crystal & symmetry & system & functional & remark & highest Γ-point phonon frequency [cm^-1] & lab value \\
\hline
hexagonal lanthanum oxide & - & (0001) in-plane biaxial strain of +2.25% & PBEsol & without LO-TO splitting & 434 & unstrained La2O3 (P-3m1): highest zone-centre phonon = 408 cm⁻¹ (single crystal, Raman spectroscopy) \\
Cs4NbPtF12 & P-3m1 & - & SevenNet-l3i5 (machine-learned potential) & without LO-TO splitting & 622 & - \\
2H-CuInO2 & P63/mmc & -2.4% biaxial strain in the (0001) plane & r2SCAN+rVV10 & without LO-TO splitting & 740 & unstrained CuInO2 (3-layer polytype, R-3m): highest zone-centre phonon = 678 cm⁻¹ (powder, Raman) \\
ordered Sc0.5Ga0.5N & P3m1 & - & PBE & without LO-TO splitting & 601 & - \\
alpha-lead fluoride & - & - & r2SCAN & without LO-TO splitting & 357 & PbF2 (Fm-3m): highest zone-centre phonon = 257 cm⁻¹ (300 K, Raman scattering) \\
La2O2Te (lanthanum oxytelluride) & I4/mmm & (001) in-plane biaxial strain of +2% & PBE & without LO-TO splitting & 381 & - \\
ordered Mg0.5Zn0.5O & P3m1 & (0001) in-plane biaxial strain of +1.5% & rigid-ion Morse (force field) & without LO-TO splitting & 626 & - \\
SnWO5 & Pm & - & PBEsol & without LO-TO splitting & 877 & - \\
Li8GeO6 & R-3 & - & SevenNet-l3i5+D3(BJ) (machine-learned potential) & without LO-TO splitting & 654 & - \\
1T-hafnium diselenide & - & [11-20] axis strained uniaxially by -1.5% & PBE+D3(BJ) & without LO-TO splitting & 223 & - \\
zincblende gallium arsenide & F-43m & - & MACE-MPA-0 (machine-learned potential) & without LO-TO splitting & 247 & highest zone-centre phonon = 269.1 cm⁻¹ (polycrystal, 295 K, micro-Raman) \\
MnCoO2 & I41/amd & - & MACE-MPA-0 (machine-learned potential) & without LO-TO splitting & 387 & - \\